Calculated properties

Crystal & Symmetry & Method & Remark & Mean atomic volume [Å³/atom] & experimental value \\
\hline
SrMg$_{2}$Al$_{2}$N$_{4}$ & #8 & DFT (r2SCAN) & - & 12.3 & - \\
Ca$_{4}$CdAg$_{3}$ & #229 & hybrid DFT (HSE06) & - & 27.0 & - \\
ordered Hg$_{0.2}$Zn$_{0.8}$Te & #119 & DFT-PBEsol & - & 29.2 & - \\
Ni$_{4}$PdAl$_{3}$ & #123 & PET-OMat-S (machine-learned potential) & - & 12.3 & - \\
Zn$_{2}$Cd$_{3}$HgS$_{4}$Se$_{2}$ & #1 & Stillinger-Weber (force field) & - & 24.1 & - \\
Li$_{2}$PtBr$_{6}$ & #162 & MACE-MPA-0+D3(BJ) (machine-learned potential) & - & 25.3 & - \\
Cs$_{3}$K$_{2}$AuAs$_{2}$ & #166 & DFT (r2SCAN) & - & 36.5 & - \\
Hf$_{5}$WCu$_{2}$ & #69 & DFT-PBEsol & doubtful: the cells may differ in a second way, such as a distortion that only some of them made, so their differences needn't come from the stated change & 18.0 & - \\
NbMo2 & Fd-3m & PET-OMat-S (machine-learned potential) & - & 17.3 & - \\
YF$_{3}$ & #165 & DFT-PBEsol & - & 11.3 & YF3 (Pnma): volume = 11.95 Å³/atom (diffraction) \\
Ti$_{4}$Au$_{4}$AlTl$_{3}$ & #215 & PET-OMat-S+D3(BJ) (machine-learned potential) & - & 20.3 & - \\
ordered SnSe$_{0.25}$S$_{0.25}$Te$_{0.5}$ & Pm & DFT-PBEsol & - & 28.3 & - \\